DFT results

r2SCAN gives HfTi3VN5 (space group Cm) (+1% biaxial strain in the (100) plane) an atomic volume of 10.0 Å³/atom.

PBE predicts that TaTi3Si4 (space group Pmmm) (+0.5% biaxial strain in the (100) plane) has a longest Ti bond length in the first coordination shell of 2.940 Å and a relative change in the (100) interplanar spacing of -0.454 %.

LDA predicts that rock-salt indium nitride (space group Fm-3m) has an atomic volume of 12.4 Å³/atom. Measurements on InN (P63mc) find a volume of 15.39 Å³/atom (diffraction).

r2SCAN+rVV10 predicts that TiPbS2Se2 (space group P3m1) (+1.5% biaxial strain in the (0001) plane) has a DOS within ~0.2 eV of E_F of 0.168 states/eV per atom.

revPBE gives HfZr3N4 (space group P-3m1) (at 12 GPa) a DOS within ~0.4 eV of E_F of 0.249 states/eV per atom.

WC predicts that orthorhombic perovskite lanthanum scandate has a calculated band gap of 3.93 eV. Experimentally, LaScO3 (Pnma) has a band gap of 6.0 eV (onset of optical conductivity).

r2SCAN predicts that In2AlAsSb2 (space group Pm) has an atomic volume of 30.9 Å³/atom.

PET-MAD-S 1.6 (machine-learned potential) gives AlInN2 (space group P4/mmm) a bulk elastic modulus of 223 GPa.

PBE predicts that PbSi5C4Ge2 (space group Pmm2) has a heat of formation of 0.44 eV/atom.

r2SCAN+D3(BJ)-ATM predicts that TaNbS5 (space group P1) has an atomic volume of 22.8 Å³/atom.

PBE predicts that PbCdSSe (space group P3m1) has a cell length a of 4.398 Å, a c of 23.46 Å, a crystal density of 5.458 g cm⁻³ and an average nearest-neighbour interatomic distance of 2.703 Å.

PBEsol gives PZT 50/50 (space group P4/mmm) a bulk elastic modulus of 179 GPa. When PbZr0.5Ti0.5O3 (alloy) is measured, the bulk modulus is 76 GPa (ceramic, sample possibly porous).

PBE gives HgMnTe2 (space group P-4m2) an atomic volume of 33.5 Å³/atom.

PBE+D3(BJ) predicts that Nb2S2TeSe (space group R3m) (-1.5% biaxial strain in the (0001) plane) has a relative change in the (0001) interplanar spacing of 0.335 %.

PBEsol gives epsilon-FeSi (space group P213) (remark: without LO-TO splitting) a maximum zone-center phonon frequency (no LO-TO splitting) of 480 cm^-1. In experiments on it, the highest zone-centre phonon is 466 cm⁻¹ (cubic, single crystal, 20 K, infrared reflectivity with Kramers-Kronig analysis).

r2SCAN predicts that Ca6Y2Co4O15 (space group C2) has a net magnetic moment μ of 0.00 μB/atom.

PET-OMAD-S (machine-learned potential) predicts that Ca2SnSb (space group Amm2) has a shear modulus (VRH average) of 19.99 GPa, a Young's modulus (Voigt–Reuss–Hill average) of 51.41 GPa, a polycrystalline Poisson's ratio ν (Hill average) of 0.286, a polycrystalline longitudinal sound velocity of 3.795 km s⁻¹, a polycrystalline shear wave velocity of 2.078 km s⁻¹ and an elastic-constant Debye temperature T_D of 225.2 K.

PBE+D3(BJ) predicts that chalcopyrite copper gallium diselenide (-0.5% uniaxial strain along [001]) has a calculated direct gap E_g,dir of 0.169 eV. As measured, unstrained CuGaSe2 (chalcopyrite, I-42d) has a band gap of 1.67 eV (direct).

B3LYP gives B2 rubidium iodide (at 1 GPa) a calculated direct gap E_g,dir of 5.158 eV. In the lab, RbI (rocksalt, Fm-3m) at ambient pressure shows a band gap of 6.1 eV.

PET-OMat-S (machine-learned potential) gives RuTe2 (space group Pa-3) a shear modulus (VRH average) of 75.38 GPa, a Young's modulus (Voigt–Reuss–Hill average) of 184.9 GPa, an elastic modulus C11 of 237.3 GPa, an elastic modulus C12 of 50.18 GPa, an elastic modulus C44 of 65.22 GPa and a polycrystalline Poisson's ratio ν (Hill average) of 0.226.

PET-MAD-S 1.6 (machine-learned potential) gives Zn2GeSiN4 (space group Pc) (-2.4% uniaxial strain along [001]) an atomic volume of 10.7 Å³/atom.

GFN1-xTB (tight binding) predicts that Ag3ClBr2 (space group P-3m1) has a bulk elastic modulus of 56 GPa.

CHGNet 0.3.0 (machine-learned potential) gives NiAs-type NbS (space group P63/mmc) (+1% biaxial strain in the (0001) plane) (remark: without LO-TO splitting) a maximum zone-center phonon frequency (no LO-TO splitting) of 231 cm^-1.

PBE predicts that ScGaN2 (space group P3m1) (+3% biaxial strain in the (11-20) plane) has a cell length a of 3.449 Å, a c of 5.472 Å, a crystal density of 4.317 g cm⁻³, an average nearest-neighbour interatomic distance of 2.027 Å, a minimum distance from Sc to its nearest neighbors of 2.072 Å and a longest Sc bond length in the first coordination shell of 2.188 Å.

PET-MAD-S 1.6+D3(BJ) (machine-learned potential) predicts that InGa2P3 (space group Cm) has a heat of formation of -0.43 eV/atom.

PBE predicts that Sc2RuBiO6 (space group R3) (-1.5% biaxial strain in the (0001) plane) has a net magnetic moment μ of 0.10 μB/atom.

PBEsol predicts that θ-Al2Cu (space group I4/mcm) (at 6 GPa) has a relative volume change of -4.845 %.

GFN1-xTB (tight binding) gives an ultrathin sheet of W2MoS5Se a calculated direct gap E_g,dir of 1.836 eV.

PBE predicts that tantalum tetratelluride (space group P4/mcc) has a heat of formation of -0.25 eV/atom.

PBEsol gives BeZn2SSe2 (space group P3m1) a heat of formation of -0.71 eV/atom.

PBEsol predicts that Pb4C3Ge (space group Cm) has an atomic volume of 20.3 Å³/atom.

PBEsol predicts that Ga3AlN4 (space group P-43m) (-0.8% biaxial strain in the (001) plane) (remark: without LO-TO splitting) has a maximum zone-center phonon frequency (no LO-TO splitting) of 699 cm^-1.